{"compound": "Nb8Fe", "space_group": "Fmmm", "system": "pressure: 4 GPa", "method": "DFT (r2SCAN)", "a-axis lattice constant [Å]": 4.537, "lattice constant b [Å]": 9.722, "lattice parameter c [Å]": 13.66, "theoretical density [g/cm^3]": 8.810, "avg. NN distance rNN [Å]": 2.725}
{"compound": "Ca2Rh3Pt", "space_group": "R-3m", "method": "DFT (r2SCAN)", "a-axis lattice constant [Å]": 5.312, "lattice parameter c [Å]": 13.17, "theoretical density [g/cm^3]": 9.038, "avg. NN distance rNN [Å]": 2.813, "min. Pt–1NN distance [Å]": 2.678, "largest Pt–ligand distance in the first coordination shell [Å]": 2.678}
{"compound": "Al2SiO5", "space_group": "Pnnm", "method": "hybrid DFT (HSE06)", "a-axis lattice constant [Å]": 7.790, "lattice constant b [Å]": 7.895, "lattice parameter c [Å]": 5.556, "theoretical density [g/cm^3]": 3.150, "avg. NN distance rNN [Å]": 1.699, "measured": "a = 7.798, b = 7.903, c = 5.557 Å (298 K, diffraction, on the paper's own axes), density 3.145 g/cm³ (andalusite, single crystal, 298 K)"}
{"compound": "ZrIrSi", "space_group": "P-62m", "method": "DFT (r2SCAN)", "a-axis lattice constant [Å]": 6.459, "lattice parameter c [Å]": 3.977, "theoretical density [g/cm^3]": 10.80, "avg. NN distance rNN [Å]": 2.577, "shortest Ir–X distance (X any atom) [Å]": 2.478}
{"compound": "Au4AlGa", "space_group": "Pmc2_1", "method": "DFT (r2SCAN)", "a-axis lattice constant [Å]": 3.271, "lattice constant b [Å]": 9.025, "lattice parameter c [Å]": 6.892, "theoretical density [g/cm^3]": 14.44, "avg. NN distance rNN [Å]": 2.608}
{"compound": "Bi5SbS4Te5", "space_group": "P3m1", "system": "+1% equibiaxial strain in (0001)", "method": "HSE06+D3", "a-axis lattice constant [Å]": 4.234, "lattice parameter c [Å]": 29.72, "theoretical density [g/cm^3]": 6.958, "avg. NN distance rNN [Å]": 2.924, "min. Te–1NN distance [Å]": 2.965, "largest Te–ligand distance in the first coordination shell [Å]": 3.241}
{"compound": "HfZrNi2Si4", "space_group": "P4mm", "system": "pressure: 4 GPa", "method": "DFT (r2SCAN)", "a-axis lattice constant [Å]": 3.648, "lattice parameter c [Å]": 8.769, "theoretical density [g/cm^3]": 7.107, "avg. NN distance rNN [Å]": 2.468, "min. Zr–1NN distance [Å]": 2.752, "largest Zr–ligand distance in the first coordination shell [Å]": 2.953}
{"compound": "RhAlCu2", "space_group": "Pmm2", "system": "-3% equibiaxial strain in (001)", "method": "DFT (r2SCAN)", "a-axis lattice constant [Å]": 2.649, "lattice constant b [Å]": 7.969, "lattice parameter c [Å]": 4.720, "theoretical density [g/cm^3]": 8.566, "avg. NN distance rNN [Å]": 2.476, "min. Rh–1NN distance [Å]": 2.503}